DFT results

formula & symmetry & case & method & remark & E$_{vac}$ − E$_{CBM}$ [eV] & expt. \\
\hline
In2GaSb3 & P3m1 & (11-20) surface, 9.0 Å film & AM05 & - & 3.7 & - \\
α-SnSe & - & 2D sheet, 1 layer & LDA & - & 3.7 & SnSe (orthorhombic (GeS-type, Pnma)): electron affinity = 4.03 eV ((100) face, photoemission plus optical absorption) \\
ScInN$_{2}$ & P4/mmm & (110) surface plane, 6.9 Å film & r2SCAN+SOC & - & 3.9 & - \\
Mg$_{2}$Cd$_{2}$HgTeSe$_{4}$ & C2 & (100) surface plane, 9.7 Å film & r2SCAN & - & 4.5 & - \\
MgCdS2 & R3m & (11-20) surface, 4.1 Å film & LDA & - & 3.9 & - \\
stishovite (SiO$_{2}$) & P4$_{2}$/mnm & (100) surface plane, 14.7 Å film & LAK & - & 3.5 & SiO2 (amorphous): electron affinity = 0.9 eV (300 K, approximate) \\
CrSiTe3 & R-3 & sheet, 2 layers & HSEsol & doubtful: the step to a band edge, which was taken from another method's bands, may not hold here & 4.5 & - \\
ZrSnS4 & P2/m & sheet, 3 layers & optB88-vdW & - & 6.5 & - \\
Zn$_{2}$SSe & R3m & (11$\bar{2}$0) surface plane, 3.9 Å film & RPBE & - & 3.1 & - \\
ZnO & - & (10$\bar{1}$0) surface plane, 11.2 Å film & LDA & - & 5.0 & electron affinity = 4.6 eV (single crystal, (10-10) face, sputtered and annealed, extrapolated to time zero after annealing, ARUPS) \\
Sn$_{2}$SbCl & R$\bar{3}$m & (11$\bar{2}$0) surface plane, 4.5 Å film & PBE & - & 3.9 & - \\
rock-salt AlN & - & (110) surface plane, 21.5 Å film & r2SCAN & - & 3.1 & AlN (phase not stated): electron affinity = 1.9 eV (clean surface, approximate) \\
InGaS2 & R3m & sheet, 3 layers & PBE+D3(BJ) & doubtful & 5.1 & - \\
GaAl$_{4}$Sb$_{5}$ & R3m & (11$\bar{2}$0) surface plane, 6.6 Å film & PBE & - & 4.8 & - \\
AgSbBr4 & P2/m & sheet, 3 layers & PBE+D3(BJ) & - & 4.6 & - \\
zinc-blende SiGe & - & (110) surface plane, 9.8 Å film, hydrogen-capped & LDA & - & 3.3 & - \\
HfSnO$_{4}$ & Pnc2 & (010) surface plane, 7.3 Å film & r2SCAN & - & 5.1 & - \\
Ge$_{4}$Se$_{3}$S & - & 2D sheet & HSEsol & - & 3.1 & - \\
Sn2SSe & Pmc21 & sheet, 3 layers & HSE06@PBE & doubtful & 3.5 & - \\
t-HfO$_{2}$ & - & (100) surface plane, 3.6 Å film & PBEsol & - & 2.2 & HfO2 (phase not stated): electron affinity = 2.5 eV \\
tetragonal CaC$_{2}$ & - & (110) surface plane, 10.8 Å film & PBEsol+D3 & - & 3.6 & - \\
Zn$_{3}$SSe$_{2}$ & Cmc2$_{1}$ & (100) surface plane, 5.9 Å film & HSE06@PBE & - & 3.3 & - \\
HfSiO$_{4}$ & Cmmm & (010) surface plane, 6.5 Å film & PBE & - & 5.5 & - \\
CaZn$_{2}$Sb$_{2}$ & P$\bar{3}$m1 & (10$\bar{1}$1) surface plane, 3.5 Å film & PBE & - & 3.6 & - \\
CdSbS$_{2}$Cl & Pnma & (001) surface plane, 6.4 Å film & PBE & - & 4.4 & - \\
InGaTe$_{2}$ & - & 2D sheet & HSE06 & doubtful & 3.5 & - \\
AlH$_{3}$ & Pnnm & (010) surface plane, 7.4 Å film & r2SCAN & - & 3.8 & - \\
Al$_{5}$GaAs$_{6}$ & P31m & (10$\bar{1}$0) surface plane, 12.1 Å film & PBE & - & 4.0 & - \\
Ta$_{2}$O$_{5}$ & Cmmm & (010) surface plane, 19.4 Å film & LDA & - & 5.1 & Ta2O5 (phase not stated): electron affinity = 3.3 eV \\
In$_{3}$Al$_{2}$P$_{5}$ & R3m & (11$\bar{2}$0) surface plane, 8.1 Å film & PBE & - & 4.0 & - \\
SnO & Pmn21 & sheet, 1 layer & PBE+D3(BJ) & - & 2.8 & SnO (P4/nmm): electron affinity = 3.8 eV (printed film about 4 nm thick, UPS) \\
4H-SnS2 & P63mc & sheet, 1 layer & PBE+D3(BJ) & - & 5.2 & SnS2 (P-3m1): electron affinity = 4.2 eV \\